First-principles data

## orthorhombic BaTeF$_{6}$ (space group No. 43)
r²SCAN+rVV10 results
total magnetic moment per atom: 0.0 μB/atom

## tetragonal In$_{3}$BiSe$_{2}$ (space group No. 139), (001) slab
RPBE results
remark: relaxed again to a volume 10% larger than its try's
CO adsorption energy (RPBE): -0.02 eV
COOH adsorption energy (RPBE): -0.29 eV
DFT-RPBE adsorption energy of CO relative to that of COOH: 0.27 eV

## orthorhombic TaCu$_{2}$RbTe$_{4}$ (space group No. 40)
r²SCAN+rVV10 results
effective static dielectric constant seen by a point charge: 9.5

## monoclinic V$_{3}$Ba$_{2}$O$_{9}$ (space group No. 4), element: V
PBEsol+U+V results
mean Hubbard parameter U from linear-response calculations: 6.21 eV
mean extended Hubbard parameter V for metal–ligand pairs (linear response): 1.44 eV
d-orbital contribution to the valence band maximum from PBEsol+U+V: 8 %

## tetragonal Al$_{4}$Mo$_{2}$Tb (space group No. 139), (112) slab
r2SCAN meta-GGA results
surface energy σ: 1.9 J/m2

## monoclinic CuC$_{6}$O$_{4}$N$_{6}$H$_{4}$ (space group No. 14)
r²SCAN+rVV10 results
volumetric mass density: 2.30 g/cm3
energy relative to the most stable decomposition products: 189 meV atom⁻¹
E$_{coh}$ per atom: 5.11 eV atom⁻¹

## trigonal MgBaO$_{2}$ (space group No. 152), (02$\bar{2}$1) slab
r2SCAN meta-GGA results
surface energy σ: 1.1 J/m2

## tetragonal InRhAu$_{2}$ (space group No. 123)
r2SCAN meta-GGA results
volumetric mass density: 14.92 g/cm3
energy relative to the most stable decomposition products: 17 meV atom⁻¹
E$_{coh}$ per atom: 3.91 eV atom⁻¹
electronic density of states at the Fermi level N(E$_{F}$): 0.23 per eV per atom

## cubic Al$_{2}$Ta$_{3}$N (space group No. 213), (110) slab
r²SCAN+rVV10 results
work function Φ: 4.3 eV

## Pt3Ge4IrSe4 (space group P1)
r²SCAN+rVV10 results
mean atomic volume: 18 A^3/atom

## orthorhombic Mo$_{5}$Te$_{2}$Se$_{6}$ (space group No. 64)
r²SCAN+D4 results
formation energy per atom: -0.4 eV atom⁻¹

## orthorhombic Ag$_{2}$Ca (space group No. 74), neutral V$_\text{Ca}$, calcium-rich environment
r2SCAN meta-GGA results
formation energy: 2.4 eV

## cubic ordered In$_{0.75}$Ga$_{0.25}$Bi (space group No. 215)
r²SCAN+rVV10 results
formation energy per atom: 0.0 eV atom⁻¹

## Cd3Zn12CoSe16 (space group I-43m), (321) surface
r2SCAN meta-GGA results
remark: may be polar
surface energy σ: 0.6 J/m2

## trigonal Nb$_{8}$Ta$_{8}$C$_{6}$F (space group No. 156), spin-unpolarized
r2SCAN meta-GGA results
formation energy per atom: -0.5 eV atom⁻¹

## orthorhombic TaSbO$_{4}$ (space group No. 60)
G0W0 with spin-orbit coupling results
theoretical energy band gap: 3.6 eV
experimental value: TaSbO4 (Pna21): band gap 3.7 eV (powder, diffuse reflectance)

## rhombohedral InGeTe$_{3}$ (space group No. 148), (0001) slab
band alignment in G0W0 (on r²SCAN's bands) results
G₀W₀ ionisation potential (IP): 6.00 eV
E$_{vac}$ − E$_{CBM}$ (G0W0, most stable face): 4.92 eV

## alpha-Pt$_{2}$Si, S$_\text{i}$
r2SCAN meta-GGA results
remark: with the framework broken
binding energy of a single interstitial S atom: -3.30 eV

## tetragonal Ga$_{2}$BaI$_{6}$ (space group No. 84)
r²SCAN+rVV10 results
total magnetic moment per atom: 0.0 μB/atom

## α-PbGe$_{4}$O$_{9}$
r2SCAN meta-GGA results
total magnetic moment per atom: 0.0 μB/atom

## monoclinic ordered Sr$_{0.5}$Ca$_{0.5}$O$_{2}$ (space group No. 12)
r2SCAN meta-GGA results
formation energy per atom: -2.1 eV atom⁻¹

## trigonal Pt$_{2}$Sb$_{3}$Te (space group No. 164)
r²SCAN+rVV10 results
shear modulus μ: 25 GPa
Young's modulus: 66 GPa

## Mg3SbN (space group Pm-3m)
r²SCAN+rVV10 results
formation energy per atom: -0.8 eV atom⁻¹

## orthorhombic Cu$_{5}$Ni$_{5}$Y$_{2}$ (space group No. 47)
r2SCAN meta-GGA results
mean atomic volume: 14 A^3/atom

## monoclinic InAu$_{6}$Mg$_{3}$ (space group No. 11), (010) slab
GGA-PBEsol results
work function Φ: 4.5 eV

## TlAgPbAs2S5 (space group P-1), Ni on As's site
the study of a defect (r²SCAN+rVV10, against HSE06's band edges) results
ΔH$_{f}$ of the defect at E$_{F}$ = E$_{VBM}$ + E$_{g}$/2 in its most favorable growth limit: 1.30 eV

## orthorhombic AgSbS (space group No. 62)
the study of doping limits (r²SCAN+rVV10, against HSE06's band edges) results
p-type pinning energy relative to the VBM: -0.56 eV

## orthorhombic Ga$_{8}$Rh$_{3}$Y$_{3}$ (space group No. 71)
r2SCAN meta-GGA results
volumetric mass density: 7.54 g/cm3
energy relative to the most stable decomposition products: 43 meV atom⁻¹
E$_{coh}$ per atom: 4.45 eV atom⁻¹
electronic density of states at the Fermi level N(E$_{F}$): 0.51 per eV per atom

## orthorhombic PtCuAsSe$_{2}$ (space group No. 36)
r²SCAN+rVV10 results
elongation of the equilibrium crystal shape: 1.1
flatness of the Wulff construction: 1.41
relative area of the most exposed facet family in the Wulff construction: 32 %
weighted surface energy of the Wulff shape: 0.84 J/m2
formation energy of a 5 nm nanoparticle: -0.272 eV atom⁻¹
degree of sphericity of the equilibrium crystal habit: 0.90

## orthorhombic CdSmCsTe$_{3}$ (space group No. 63), (010) slab
r²SCAN+rVV10 results
remark: 4f levels left out
CBM depth below vacuum (semi-local functional): 1.30 eV
semilocal IP: 2.93 eV

## tetragonal SnTi$_{2}$O$_{6}$ (space group No. 136)
HSE06 hybrid DFT results
mean atomic volume: 11 A^3/atom

## orthorhombic CaBaSi (space group No. 62)
r2SCAN meta-GGA results
volumetric mass density: 3.45 g/cm3
energy relative to the most stable decomposition products: -39 meV atom⁻¹
E$_{coh}$ per atom: 3.47 eV atom⁻¹